Q: What does r²SCAN give for ScMgZr2C (P4/mmm)?
A: The atomic volume is 19 Å^3/atom.

Measurements on Ni5SnO4(BO3)2 (Pnma) find a volume of 9.66 Å³/atom (diffraction).
Task: estimate the r2SCAN+U result for Ni5SnO4(BO3)2 (Pnma).
Answer: atomic volume 10 Å^3/atom

Task: estimate the r²SCAN result for Pb2CuUS5 (Cmc21).
Answer: atomic volume 24 Å^3/atom

Task: estimate the r2SCAN+U result for LiNiMnO4 (Imma).
Answer: atomic volume 10 Å^3/atom

Q: What does r2SCAN+rVV10 give for Rb5NpS6 (C2/m)?
A: The atomic volume is 32 Å^3/atom.

Q: What does r2SCAN+U give for K3Ni(CO3)(PO4) (Pmmn)?
A: The atomic volume is 14 Å^3/atom.

Task: estimate the r²SCAN result for CaMo13P9 (P-6m2).
Answer: atomic volume 15 Å^3/atom

Q: What does r²SCAN give for La2Zn2Sn (Cmmm)?
A: The atomic volume is 26 Å^3/atom.

Q: What does r²SCAN give for Ba2AgAl (P21/m)?
A: The atomic volume is 37 Å^3/atom.

Q: What does r2SCAN+U give for FePd3O6 (Cmmm)?
A: The atomic volume is 11 Å^3/atom.

In experiments on ZrVSi (P4/nmm), the volume is 16.41 Å³/atom (diffraction).
Task: estimate the r²SCAN result for ZrVSi (I4/mmm).
Answer: atomic volume 16 Å^3/atom

Q: What does r²SCAN give for Mg2Mn3ScS8 (C2/m)?
A: The atomic volume is 20 Å^3/atom.

Task: estimate the r²SCAN result for SrZrNi10 (Pmmm).
Answer: atomic volume 13 Å^3/atom

Task: estimate the r²SCAN result for HfPd14Cu (P4/mmm).
Answer: atomic volume 15 Å^3/atom

Task: estimate the r2SCAN+rVV10 result for ordered K1.5Na0.5CeS3 (C2/m).
Answer: atomic volume 26 Å^3/atom

Task: estimate the r²SCAN result for NaCr2CmO8 (I-4m2).
Answer: atomic volume 14 Å^3/atom

Task: estimate the r2SCAN+U result for Tl3Zn2MnF9 (P-3m1).
Answer: atomic volume 14 Å^3/atom

Task: estimate the r²SCAN result for K5AgO (C2/c).
Answer: atomic volume 43 Å^3/atom

Task: estimate the r2SCAN+U result for LaCrWO6 (P-31c).
Answer: atomic volume 13 Å^3/atom

Task: estimate the r2SCAN+U+rVV10 result for RbPbMnBr5 (C2/c).
Answer: atomic volume 37 Å^3/atom

Q: What does r²SCAN give for zirconium disulfide (C2/m)?
A: The atomic volume is 23 Å^3/atom.

Task: estimate the r2SCAN+rVV10 result for Hg3BeTe4 (I-42m).
Answer: atomic volume 31 Å^3/atom

Q: What does r²SCAN give for Ti3Bi (P21/m)?
A: The atomic volume is 19 Å^3/atom.

Q: What does r²SCAN give for FePd2Pt (P4/mmm)?
A: The atomic volume is 14 Å^3/atom.

Task: estimate the r2SCAN+U result for SrNi2TeO6 (R3).
Answer: atomic volume 12 Å^3/atom

Q: What does r2SCAN+rVV10 give for CaIn3Bi4 (C2/m)?
A: The atomic volume is 29 Å^3/atom.

Q: What does r²SCAN give for TlAg2PdF8 (Cmmm)?
A: The atomic volume is 16 Å^3/atom.

Task: estimate the r²SCAN result for CaMgPdGa2 (Imm2).
Answer: atomic volume 20 Å^3/atom

Q: What does r²SCAN give for V2Mn (Cmcm)?
A: The atomic volume is 13 Å^3/atom.

Task: estimate the r²SCAN result for Nd2Pd3Ge5 (Ibam).
Answer: atomic volume 19 Å^3/atom

Q: What does r²SCAN give for Pd4Au3Zn2 (C2/m)?
A: The atomic volume is 15 Å^3/atom.

Q: What does r²SCAN give for Ta4Ga2C (Pbam)?
A: The atomic volume is 16 Å^3/atom.